Within revTPSS, ZrHfO4 [#59] is found to have an average electron effective mass of 0.92 m_0.

Within DFT-r2SCAN, Ag2CuIn [#156] (at 2 GPa) is found to have an atomic volume of 17 Å^3/atom.

Within DFT-PBEsol, Cs2NiF6 [Fm-3m] is found to have a cell length a of 8.837 Å, a crystal density of 4.220 g/cc and a ⟨d_NN⟩ of 2.095 Å. In the lab, it shows a = 8.92 Å (cubic).

Within PBEsol+D3(BJ), BPO4 [#4] (at 15 GPa) is found to have a calculated E_g of 7.4 eV.

VC [#225] (on the lattice of TiC) was studied in DFT (LDA), where its calculated E_g equals 0.0 eV. As measured, unstrained VC (NaCl type, Fm-3m) has a band gap of 0 eV (a metal, no gap).

NiAl [#166] (+1.6% biaxial strain in the (0001) plane) was studied in DFT-PBE, where its cell length a equals 2.775 Å, its c-axis length equals 11.61 Å, its crystal density equals 5.512 g/cc, its ⟨d_NN⟩ equals 2.513 Å, its shortest bond length from Al to its first coordination sphere equals 2.513 Å and its maximum distance from Al to its first-shell neighbors equals 2.775 Å. When unstrained NiAl (Pm-3m) is measured, the density is 5.86 g/cm³.

α-ZrNCl [Pmmn] was studied in PBE+D3(BJ), where its min. optical phonon freq. at Γ (imag. as negative) equals 77.59 1/cm, its average high-frequency dielectric constant equals 5.471 and its orientationally averaged refractive index in the long-wavelength limit equals 2.339. In experiments on ZrNCl (R-3m), the electronic permittivity is 5 (in the basal plane, optical reflectivity).

Within SevenNet-0 (machine-learned potential), InPOF5 [C2/m] is found to have an atomic volume of 15 Å^3/atom.